When NaBeAs [#129] (elements: metals) is calculated with DFT (r2SCAN) (remark: another defect is cheaper), the energy of the cheapest swap of two unlike atoms is 3.03 eV. Experiment gives Al4SiC4 (P63mc) a band gap of 2.5 eV (hexagonal wurtzite-type Al4SiC4, phase modulated spectroscopic ellipsometry). We ran QSGW on hexagonal Al₄SiC₄ and found that its theoretical band gap is 2.7 eV. We ran r2SCAN+U on a (1 0 0) slab of BiNiO(AsO₄) [#2] and found that its ionization potential is 5.9 eV. We ran DFT (r2SCAN) on Nb₂Co₃Ga [#194] and found that its mean energy of a set of vacancies is 2.30 eV. We ran r2SCAN+rVV10 on Au₂InGa [#11] and found that its volume is 19 Å³ per atom. We ran r2SCAN+rVV10 on CaIn2Se4 [Cccm] and found that its energy of formation is -1.1 eV per atom. When Fe₂Ni₃ [#139] is calculated with r2SCAN+rVV10, the bulk modulus is 208 GPa. When hafnium(IV) telluride [#164] is calculated with vdW-DF-cx, the exfoliation energy is 25.7 meV/Å². When YPdGa [#62] is calculated with DFT (r2SCAN), the bulk modulus is 103 GPa. We ran DFT (r2SCAN) on CuBe₂GaS₄ [#82] and found that its theoretical band gap is 2.5 eV. When a PdCu₃Au₄(1 0 4) slab [#123] is calculated with RPBE, the adsorption energy of O by RPBE is 1.63 eV, the adsorption energy of CO by RPBE is -1.08 eV and the adsorption energy of O less that of CO by RPBE is 2.71 eV. When the (001) surface of Bi16O16(CO3)(SO3)7 [P1] is calculated with DFT (r2SCAN), the surface energy is 0.5 J/m². Experimentally, Ag3PS4 (Pmn21) has a band gap of 2.43 eV (powder, diffuse reflectance). When Ag3PS4 [Pmn21] is calculated with hybrid DFT (HSE06), the theoretical least direct gap is 2.24 eV. We ran r2SCANh on Y₇IrV₈O₃₂ [#82] and found that its theoretical band gap is 1.8 eV. Experimentally, VS (P63/mmc) has a volume of 14.21 Å³/atom (diffraction). When vanadium(II) sulfide [#194] is calculated with DFT (r2SCAN), the volume is 16 Å³ per atom. We ran DFT (r2SCAN) on Ho₂V₂O₇ [#227] and found that its energy of formation is -3.3 eV per atom. When TiPdAu₂ [#59] is calculated with DFT (r2SCAN), the largest atomic moment is 0.37 μB, the magnetisation is 0.00 T, the size of the spin polarisation at Fermi level is 0.00 % and the lead of parallel spins over the best other order is -6 meV per magnetic atom. We ran DFT (r2SCAN) on Fe2CoSi [P4/nmm] and found that its energy of formation is -0.3 eV per atom. We ran r2SCAN+rVV10 on AuAlS₂ [#194] and found that its net moment is 0.0 μB per atom. We ran DFT (r2SCAN) on Ba₂RuO₃ [#71] and found that its density is 6.68 g/cm³, its energy above competing phases is 87 meV/atom and its cohesive energy is 5.32 eV/atom. We ran the study of a defect (r2SCAN+rVV10, against HSE06's band edges, with one trapped carrier's self-interaction removed) on Ag substituting for Sb in Sb₁₆Se₂₁S₃ [#2] and found that its defect's formation energy in mid-gap, under the growth that favours it is 0.49 eV. When the Cu interstitial in Bi₁₀Mo₃O₂₄ [#5] is calculated with r2SCAN, against HSE06's band edges, the defect's donor level, below the conduction-band bottom is 0.87 eV, the defect's deepest level, from the nearer band edge is 1.67 eV and the defect's acceptor level, above the valence-band top is 2.95 eV. When CaAg10Al2 [Fmmm] is calculated with DFT (r2SCAN), the energy of formation is -0.1 eV per atom. When a K₂V₃O₈(1 0 1) slab [#100] is calculated with DFT (r2SCAN) (remark: may be polar), the surface energy is 0.7 J/m². When LaCu₂Sb₂ [#63] is calculated with DFT (r2SCAN), the density is 7.54 g/cm³, the energy above competing phases is 53 meV/atom, the cohesive energy is 3.98 eV/atom and the states at Fermi level is 0.25 per eV per atom. When BaPb₂O₂Te [#11] is calculated with r2SCAN+rVV10, the bulk modulus is 31 GPa. When Hf₂NiGa₃ [#8] is calculated with DFT (r2SCAN), the net moment is 0.0 μB per atom. We ran hybrid DFT (HSE06) on Cd₅Te₄S [#160] and found that its theoretical least direct gap is 1.11 eV and its theoretical band gap with spin-orbit coupling is 0.82 eV. When Sr₁₅Ge₁₆RuO₄₈ [#107] is calculated with DFT (r2SCAN) (remark: the magnetic order is undecided), the largest atomic moment is 3.10 μB, the magnetisation is 0.06 T, the size of the spin polarisation at Fermi level is 84 % and the lead of parallel spins over the best other order is 0.0 meV per magnetic atom. We ran r2SCAN+rVV10 on a Li₂PbGeO₄(1 1 2) slab [#121] and found that its surface energy is 0.9 J/m². When Ni₇RhGe₈ [#2] is calculated with DFT (r2SCAN), the net moment is 0.0 μB per atom. We ran DFT (r2SCAN) on the (0001) surface of Zr2TaFe8Al [R3m] and found that its surface energy is 2.1 J/m².